First-principles data

At the r²SCAN level, hexagonal LaCoCu [P-6m2] shows a volume of 20.3 Å³/atom.

At the GGA-PBE level, PaOS [P4/nmm] shows a volume of 16.4 Å³/atom.

According to r²SCAN, GdAl [Cmcm] has a volume of 23.9 Å³/atom.

At the r²SCAN level, tetragonal MgPt3B [P4mm] shows a volume of 14.8 Å³/atom.

At the GGA-PBE level, CuZn3Te4 [P63mc] shows a volume of 28.4 Å³/atom.

At the r2SCAN+rVV10 level, orthorhombic PbI2 [Pnnm] shows a volume of 43.7 Å³/atom. Experiment gives PbI2 (R-3m) a volume of 41.84 Å³/atom (diffraction).

At the r2SCAN+rVV10 level, triclinic Lu2HgS4 [P-1] shows a volume of 24.5 Å³/atom.

At the r²SCAN level, cubic CaZn26S27 [F-43m] shows a volume of 19.9 Å³/atom.

At the r²SCAN level, tetragonal YIr2B2C [I4/mmm] shows a volume of 12.5 Å³/atom.

According to r²SCAN, orthorhombic UFeB4 [Cmmm] has a volume of 9.6 Å³/atom.

At the r2SCAN+D4 level, WOS2 [Pmn21] shows a volume of 17.0 Å³/atom.

According to r²SCAN, tetragonal YVSi [P4/nmm] has a volume of 19.0 Å³/atom.

According to r²SCAN, trigonal LiGdPt2P2 [P-3m1] has a volume of 16.3 Å³/atom.

According to GGA-PBEsol, orthorhombic V3AsN [Cmcm] has a volume of 11.6 Å³/atom.

According to r²SCAN, orthorhombic LiSiBO4 [C222_1] has a volume of 9.4 Å³/atom. Measurements on LiSiBO4 (I-4) find a volume of 9.29 Å³/atom (diffraction).

According to r2SCAN+rVV10, Cs2KRhF6 [Fm-3m] has a volume of 18.1 Å³/atom.